| Crystal | Symmetry | experimental value | Theory | Remark | Theoretical band gap [eV] |
|---|---|---|---|---|---|
| Ta$_{3}$NpB$_{4}$O$_{16}$ | C222, #21 | - | HSE06 | - | 2.86 |
| Be$_{2}$Y$_{2}$BaAs$_{4}$ | R-3m, #166 | - | HSE06 | - | 0.32 |
| WAlGdO$_{6}$ | Pna2$_{1}$, #33 | - | HSE06 | - | 4.82 |
| WSeS | Pm, #6 | WSeS (P3m1): optical gap 1.89 eV (film, 1 layer, 4 K, reflectance contrast and photoluminescence) | HSE06 | - | 1.58 |
| MgO | - | band gap 8.0 eV (probably optical gap) | an optimally tuned hybrid | - | 8.27 |
| WNb$_{2}$La$_{2}$SrO$_{12}$ | I4$_{1}$/a, #88 | - | HSE06 | - | 5.51 |
| BeLiNaF$_{4}$ | I-4, #82 | - | HSE06 | - | 9.76 |
| MgZn3Se4 | I-42m | - | HSE06 | - | 2.68 |
| Al$_{9}$Sb$_{7}$Te$_{3}$ | Cm, #8 | - | r²SCAN+rVV10 | - | 0.23 |
| layered perovskite Ti$_{3}$Ag$_{2}$La$_{2}$O$_{10}$ | - | - | HSE06 | - | 3.36 |
| SnTi$_{3}$O$_{8}$ | Immm, #71 | - | HSE06 | - | 3.39 |
| Sn$_{2}$Be$_{3}$P$_{4}$Se | I-4m2, #119 | - | r2SCAN | - | 1.44 |
| neodymium gallium garnet (Ga$_{5}$Nd$_{3}$O$_{12}$) | - | - | HSE06 | 4f levels left out | 4.95 |
| PtIrHfLuSb$_{2}$ | R3m, #160 | - | r²SCAN+rVV10 | - | 0.87 |
| OsSi$_{2}$S$_{2}$ | P2$_{1}$/c, #14 | - | G0W0 with spin-orbit coupling | - | 1.18 |
| RbWSbO6 | Ima2 | - | G0W0 with spin-orbit coupling | - | 4.94 |
| Sn$_{2}$CaN$_{2}$ | R-3m, #166 | - | HSE06+D3 | - | 1.58 |
| Al3AsSe2S | Cm | - | DD-RSH-CAM with spin-orbit coupling | - | 2.99 |
| Pb$_{2}$SnC$_{6}$N$_{3}$H$_{24}$I$_{7}$Br$_{2}$ | P1, #1 | - | optB86b-vdW | - | 1.66 |
| Nb$_{4}$HfO$_{8}$ | Cmce, #64 | - | HSE06 | - | 1.47 |
| Ag$_{2}$BaTe$_{2}$ | Pnma, #62 | - | HSE06+D3 | - | 1.54 |
| Mo$_{3}$ZnSe$_{4}$ | P1, #1 | - | r²SCANh | - | 1.50 |
| NbBiNa$_{2}$O$_{6}$ | P2$_{1}$/c, #14 | - | G0W0 with spin-orbit coupling | - | 2.91 |
| Ti$_{2}$In$_{3}$ScSe$_{10}$ | C2/m, #12 | - | HSE06 | - | 1.20 |